We ran HSE06 on Mg3HgTe4 (space group R3m) and found that its calculated minimum direct band gap is 1.461 eV.
We ran RPA@r²SCAN on NbP (niobium phosphide) (space group Cmcm) and found that its formation enthalpy is -0.79 eV atom⁻¹.
We ran LDA on zinc-blende cadmium(II) sulfide (space group F-43m) (+2% strain applied along the [001] axis) and found that its mean atomic volume is 24.5 Å³/atom. As measured, unstrained CdS (F-43m) has a volume of 24.81 Å³/atom (diffraction).
We ran HSE06 on ZrWCoSi2 (space group I-4m2) ((110)-plane biaxial strain: -3%) and found that its density of states N(E) averaged over approximately EF ± 0.2 eV is 0.342 states/eV per atom, its spin polarization around the Fermi energy is 1.45 % and its highest spin moment of any atom is 1.919 μ_B.
We ran BEEF-vdW on HfZrAuCu (space group Cmm2) and found that its mean atomic volume is 18.9 Å³/atom.
We ran PET-OMAD-S (machine-learned potential) on Cd3AsBr2Cl (space group Pm) (remark: without LO-TO splitting) and found that its highest optical phonon frequency at Γ is 248 cm⁻¹.
We ran PBEsol on A-type yttrium(III) oxide (space group P-3m1) (+0.75% strain applied along the [1-100] axis) and found that its mean atomic volume is 13.3 Å³/atom. Experimentally, unstrained Y2O3 (Ia-3) has a volume of 14.91 Å³/atom (diffraction).
When SrCaNI (space group P-3m1) is calculated with MACE-MPA-0+D3(BJ) (machine-learned potential) (remark: without LO-TO splitting), the highest optical phonon frequency at Γ is 374 cm⁻¹.
We ran PBEsol on Mo2RuIr5Al4 (space group I4/mmm) (-0.8% uniaxial strain along [100]) and found that its calculated Eg is 0.00 eV.
We ran r2SCAN on MgHg4SeTe4 (space group Imm2) (at 4 GPa) (remark: without LO-TO splitting) and found that its highest optical phonon frequency at Γ is 314 cm⁻¹.
We ran LDA on InGa4As4P (space group Imm2) and found that its formation enthalpy is -0.30 eV atom⁻¹.
When CaMgZn2Al (space group I-4m2) (-0.75% biaxial strain in the (001) plane) is calculated with HSE06, the lowest q = 0 optical phonon frequency ν_opt (minus sign if imaginary) is 105.6 cm⁻¹.
When TiSiC2 (space group P63mc) is calculated with PBEsol (remark: without LO-TO splitting), the highest optical phonon frequency at Γ is 790 cm⁻¹.
When Ta3MoGe2C2 (space group P3m1) is calculated with r2SCAN, the calculated Eg is 0.00 eV.
When Cs2GeCl5Br (space group I4mm) is calculated with r2SCAN, the εs is 5.4.
When ScPtSn (space group P63mc) is calculated with PET-MAD-S 1.6 (machine-learned potential), the mean atomic volume is 20.1 Å³/atom. When ScPtSn (P-62c) is measured, the volume is 19.13 Å³/atom (diffraction).
When AgPbF6 (space group P-1) is calculated with TASK, the calculated Eg is 0.00 eV.
We ran HSEsol on Pd5GaP (space group P4/mmm) and found that its mean atomic volume is 14.3 Å³/atom.
When TiHf3 (space group P4/mmm) is calculated with N12-SX, the density of states N(E) averaged over approximately EF ± 0.2 eV is 1.086 states/eV per atom and the mean carrier speed at the Fermi energy is 4.315 10⁵ m/s.
We ran HSE06 on ReIr5 (space group Cmmm) (+3% equibiaxial strain in (001), other strain components zero) and found that its lowest q = 0 optical phonon frequency ν_opt (minus sign if imaginary) is -34.09 cm⁻¹.
When TaO (tantalum monoxide) (space group R-3m) (under 4 GPa pressure) is calculated with HISS, the density of states N(E) averaged over approximately EF ± 0.2 eV is 0.339 states/eV per atom and the mean carrier speed at the Fermi energy is 9.837 10⁵ m/s.
When Hg6S5Se (space group C2/m) is calculated with PBEsol, the formation enthalpy is -0.08 eV atom⁻¹.
When B3 beryllium sulphide (+2% axial strain along [001] at fixed cross-section) is calculated with PET-OMat-S (machine-learned potential), the E_strained − E_unstrained is 2.847 meV per atom and the σ (uniaxial, tension positive) is 3.089 GPa.
When B19 TiAu martensite ((001)-plane biaxial strain: +1.5%) is calculated with rVV10, the net spin moment is 0.46 μB per atom.
When Ba2Sr2Ti2Te3Se5 (space group P1) is calculated with r2SCAN, the mean atomic volume is 33.9 Å³/atom.
We ran PET-OMAD-S (machine-learned potential) on MgHgBeS3 (space group Imm2) and found that its lowest q = 0 optical phonon frequency ν_opt (minus sign if imaginary) is 37.36 cm⁻¹.
When IrB (iridium monoboride) (space group P63/mmc) is calculated with PBEsol, the ρ(300 K) is 7.4 μΩ·cm.
We ran HSE06 on TiPt6Pd (space group P4/mmm) (+1% biaxial strain in the (001) plane) and found that its lowest q = 0 optical phonon frequency ν_opt (minus sign if imaginary) is 87.79 cm⁻¹.
We ran r²SCAN+D3(BJ)-ATM on MgCd3Se4 (space group P-43m) and found that its mean atomic volume is 27.8 Å³/atom.
We ran BEEF-vdW on MoAgNi2 (space group I-4m2) and found that its density of states N(E) averaged over approximately EF ± 0.2 eV is 1.210 states/eV per atom and its mean carrier speed at the Fermi energy is 2.076 10⁵ m/s.
We ran r2SCAN on SrHfO3 (strontium hafnate) (space group Cmcm) ((010)-plane biaxial strain: +1.5%) and found that its calculated Eg is 4.49 eV. Measurements on unstrained SrHfO3 (cubic perovskite, Pm-3m) find a band gap of 6.1 eV.
When MnCoNi2Te8 (space group C2/m) is calculated with PBEsol+SOC (remark: not the ground state), the net spin moment is 0.23 μB per atom.